| compound | symmetry | case | theory | remark | result |
|---|---|---|---|---|---|
| Ag7MnO12 | #216 | - | r2SCAN meta-GGA | - | volume 13 Å³ per atom |
| Mg3GeN | Pm-3m | - | r2SCAN meta-GGA | the magnetic order is undecided | largest atomic moment 0.11 μB; magnetisation 0.03 T; size of the spin polarisation at Fermi level 22 %; lead of parallel spins over the best other order 3 meV per magnetic atom |
| Pt2Ge | #147 | - | r2SCAN meta-GGA | - | shear modulus 46 GPa; Young's modulus 127 GPa |
| Nb3Te4Se2 | #12 | - | rev-vdW-DF2 | - | calculated band gap 0.0 eV |
| RbKY2Ti2Sn2O12 | P21 | - | r²SCAN+rVV10 | - | density 5.26 g/cm³; energy above competing phases 17 meV/atom; cohesive energy 5.99 eV/atom |
| LuY2AlO6 | P21/c | - | an estimate of Ce³⁺'s light (r²SCAN+U ΔSCF and a learned potential's force constants, scaled to measurement) | - | estimated energy of Ce³⁺'s 5d-4f emission 3.12 eV |
| AlSiCN | #31 | - | a search for surface states (r²SCAN) | may differ on a face or cut of like energy | calculated part of the gap that surface states fill 0.00 eV; calculated reach of filled surface states into the gap 0.00 eV; calculated reach of empty surface states into the gap 0.00 eV |
| CuGaTe2 | #33 | - | r²SCAN+rVV10 | - | volume 27 Å³ per atom |
| LaTiF7 | #4 | - | r2SCAN meta-GGA | - | net moment 0.0 μB per atom |
| Ba24IrSb7(BO3)8 | #164 | (11-22)-oriented surface | r2SCAN meta-GGA | - | surface energy 0.7 J/m² |
| Hg3Nb13N12 | #187 | (0001)-oriented surface | RPBE | - | adsorption energy of O by RPBE 2.32 eV |
| Ti4AuGa2Al9 | #139 | - | r2SCAN meta-GGA | - | net moment 0.0 μB per atom |
| CaYFeNbO6 | P21 | - | r2SCAN meta-GGA | - | density 5.22 g/cm³; energy above competing phases 42 meV/atom; cohesive energy 6.42 eV/atom |
| ScTaAl2 | P4/mmm | (203) surface | r2SCAN meta-GGA | - | surface energy 1.8 J/m² |
| Zn3SeS2 | #44 | (100)-oriented surface | r2SCAN meta-GGA | - | surface energy 0.5 J/m² |
| Cu4Te2SeF | #121 | - | r2SCAN meta-GGA | - | volume 20 Å³ per atom |
| Li4Cu2SbAsS8 | #8 | - | DD-r²SCANH with spin-orbit coupling | - | excess of the least direct gap over the band gap by DD-r2SCANH 0.06 eV |
| Ca23HfSn4O32 | #38 | - | r²SCANh | - | net moment 0.0 μB per atom |
| Ba2TiGe2O8 | P4bm | - | r2SCAN meta-GGA | - | electronic permittivity by r2SCAN 3.29 |
| MgCdS2 | Pna21 | Cl on S's site | a hydrogen-like model (on r²SCAN's band mass) | a hydrogen-like estimate | Cl's donor level below the conduction-band bottom, by HSE06 0.06 eV; defect's deepest level by HSE06, from the nearer band edge 0.06 eV |
| BiCu7Sc6O14 | #148 | - | r2SCAN meta-GGA | - | density 5.13 g/cm³; energy above competing phases 44 meV/atom; cohesive energy 5.67 eV/atom |
| Ca3La2Th4Sb9 | Immm | - | r2SCAN meta-GGA | - | energy above competing phases 3 meV/atom |
| CaMg3Pt2Ga2 | P3m1 | - | r2SCAN meta-GGA | - | energy of formation -0.7 eV per atom |
| BiMgO3 | #146 | - | r2SCAN meta-GGA | - | depth of the self-trapped hole's level 1.04 eV; hole self-trapping energy 0.44 eV |